Computed values

Formula; Symmetry; System; Method; Average volume per atom [Å^3/atom]; lab value
CrSi; Pm3̄m; spin polarisation off; PBE; 11.8; CrSi (P213): volume = 12.33 Å³/atom (diffraction)
Nb₄ReN₃H₂; P6̄m2; -; r2SCAN; 10.1; -
SmAgGe; P6̄2m; -; PBE; 21.9; -
4H-Ba₀.₅Sr₀.₅MnO₃; -; -; r2SCAN+U; 12.2; -
La₂GdNi₆; P3̄m1; -; r2SCAN; 15.9; -
LiGaRh4O8; F-43m; -; r2SCAN; 10.9; -
Pt₂CoGa; P4/mmm; -; r2SCAN; 14.0; -
LiAl₂SbO₆; R3; -; r2SCAN; 9.4; -
Nb₅Rh; P6₃/mmc; -; PBE; 18.1; -
KMoS₂; P1̄; -; r2SCAN; 19.5; -
γ-AgI; -; -; r2SCAN+D4; 35.0; volume = 34.31 Å³/atom (diffraction)
NaGaSe₂; I4̄2d; -; PBE; 27.6; -